DFT results

| Compound | Space group | System | Theory | Remark | Volume per atom [Å^3/atom] | observed |
|---|---|---|---|---|---|---|
| NaLuS2 | R-3m, #166 | +3% biaxial strain in the (0001) plane | AM05 | - | 22.3 | unstrained NaLuS2 (R-3m): volume 21.69 Å³/atom (300 K, diffraction) |
| LaNi2Ga | R-3m, #166 | - | DFT (PBEsol) | - | 17.7 | - |
| GaAl3As2PSb | Pm | - | r2SCAN meta-GGA | - | 23.8 | - |
| ZnCdSn3O8 | Cm | - | AM05 | - | 13.2 | - |
| In3GaPSb3 | R3m | at 1 GPa | PET-OMat-S (machine-learned potential) | - | 31.6 | - |
| BaNi3Ga2 | P6/mmm, #191 | - | DFT-LDA | - | 15.6 | - |
| Ti2AuAgAl2 | P-6m2, #187 | - | r2SCAN meta-GGA | - | 16.3 | - |
| ZrRu2Sb | P4/mmm, #123 | - | PET-MAD-S 1.6 (machine-learned potential) | - | 16.8 | - |
| SrPbCl4 | P4/mmm, #123 | - | SevenNet-0 (machine-learned potential) | - | 29.5 | - |
| ordered Sn0.625Si0.125Ge0.25 | Cm, #8 | - | DFT (PBEsol) | - | 29.6 | - |
| HfRhAu2 | P4/mmm, #123 | - | PET-OMat-S (machine-learned potential) | - | 17.2 | - |
| Rb2InBiI6 | R3, #146 | at 2 GPa | PET-OMAD-S (machine-learned potential) | doubtful | 39.7 | - |
| GdIr2Ga2 | I4/mmm, #139 | +2% uniaxial strain along [001] | r2SCAN meta-GGA | - | 18.0 | - |
| InGe2 | C2/m, #12 | - | MACE-MPA-0 (machine-learned potential) | - | 22.4 | - |
| Ba2CdSe2F2 | P-4m2, #115 | - | r2SCAN meta-GGA | - | 25.1 | - |
| Ga3AlAs3Sb | R3m, #160 | - | DFT-LDA | - | 23.6 | - |
| MoWN4 | Pmm2 | - | r2SCAN meta-GGA | - | 9.5 | - |
| V2Pt3Ir3 | P-6m2 | - | DFT (PBEsol) | - | 14.0 | - |
| In2Ga5N4As3 | Cm | - | r2SCAN meta-GGA | - | 16.7 | - |
| Si6SnC2Ge3 | Fmm2 | - | DFT-LDA | - | 17.9 | - |
| CaLaNi2As2 | P-3m1, #164 | - | r²SCAN+rVV10 | - | 19.7 | - |
| InGa3AsBi3 | Amm2, #38 | +0.5% biaxial strain in the (001) plane | r2SCAN meta-GGA | - | 31.2 | - |
| MgCd2Se2Te | Imm2, #44 | - | DFT (PBEsol) | - | 29.5 | - |
| ordered Mg0.5Hg0.5S | Pmn2_1, #31 | - | r²SCAN+SOC | - | 24.1 | - |